Compound; Space group; System; measured; Functional; Remark; Result
(10-11)-oriented Re2C surface; P63/mmc; -; -; DFT-r2SCAN; -; surface energy per unit area 3.84 J m⁻²
LiSb3O4Cl2; Amm2; -; -; r²SCAN+rVV10; -; total magnetic moment per atom 0.00 μ_B/atom
BiGeSe; C2/m; -; -; r²SCAN+rVV10; -; incompressibility 26 GPa
(11-1)-oriented Ag2HgGeTeSe3 surface; Cm; -; -; DFT-r2SCAN; perhaps lowered by a distortion; surface energy per unit area 0.25 J m⁻²
(110)-oriented CaRu2GeN surface; Cmcm; -; -; DFT-r2SCAN; -; workfunction 3.02 eV
Mn3Si2Se6; P-31c; -; -; DFT-r2SCAN; -; total magnetic moment per atom 0.45 μ_B/atom
double perovskite Ca2FeWO6; P21/c; -; -; r²SCAN+U; -; "largest atom-resolved magnetic moment 3.44 μB; magnetic polarization J 0.00 T; lowest energy among non-FM spin configurations, referenced to FM -7 meV per magnetic atom"
MgS; F-43m; compare: structure; MgS (Fm-3m): formation enthalpy -346 kJ/mol (298.15 K); BEEF-vdW; -; "BEEF-vdW formation energy -1.494 eV/atom; BEEF-vdW ensemble standard deviation of the formation energy 0.220 eV/atom; BEEF-vdW error estimate for the energy above the trial's reported lower-lying structure 53 meV/atom; ensemble probability of being more stable than the lower-energy structure reported in its trial 56 %"
(100)-oriented CaO3 surface; Aea2; -; -; DFT-r2SCAN; -; surface energy per unit area 0.64 J m⁻²
rock salt CaTe; Fm-3m; -; cohesive energy 662 kJ/mol (heats of formation); diffusion Monte Carlo on cohesion (with LDA's fixed nodes); -; E_coh (DMC) 4.05 eV/atom
NbV2C; Cmcm; (041) surface; -; DFT-r2SCAN; -; surface energy per unit area 2.92 J m⁻²
ordered AgIn0.5Ga0.5Te2; I-4; -; AgIn0.5Ga0.5Te2 (alloy, I-42d): band gap 1.14 eV (film, optical absorption), band gap 1.12 eV (film, 295 K, optical absorption edge); DFT-HSE06; -; "calculated minimum direct band gap 1.08 eV; calculated fundamental gap including spin–orbit effects 0.85 eV"
Nb5Pd4As4; I4/m; -; -; DFT-r2SCAN; -; formation energy -0.57 eV/atom
SrRh6As4; P-6m2; -; -; DFT-r2SCAN; -; total magnetic moment per atom 0.00 μ_B/atom
(100)-oriented ZrSi2O6 surface; C2/c; -; -; DFT-r2SCAN; -; surface energy per unit area 1.04 J m⁻²
Bi3Te2Se; P-3m1; -; -; rev-vdW-DF2; -; atomic volume 33.3 A^3/atom
Sm4Si2O7S3; I41/amd; -; density 5.89 g/cm³ (single crystal, calculated from the X-ray cell); DFT-HSE06; -; "mass density 5.89 g/cm³; energy relative to competing phases -8 meV/atom"
NbRhSn; F-43m; -; -; DFT-r2SCAN; -; incompressibility 170 GPa
(11-20)-oriented Ag3Au3In surface; P63/m; -; -; DFT-r2SCAN; -; surface energy per unit area 0.87 J m⁻²
ordered AuGa0.5Al0.5S2; I-4; -; -; DFT-HSE06; -; total magnetic moment per atom 0.00 μ_B/atom
stibnite Sb2S3; Pnma; -; formation enthalpy -36 kcal/mol (298 K); r²SCAN+rVV10; -; formation energy -0.32 eV/atom
(081)-oriented Ta5B6 surface; Cmmm; -; -; DFT-r2SCAN; -; workfunction 4.66 eV
diamond cubic Si; Fd-3m; -; -; r²SCAN+rVV10; -; total magnetic moment per atom 0.00 μ_B/atom
HfZn; Pm-3m; (221) surface; -; DFT-r2SCAN; -; surface energy per unit area 2.08 J m⁻²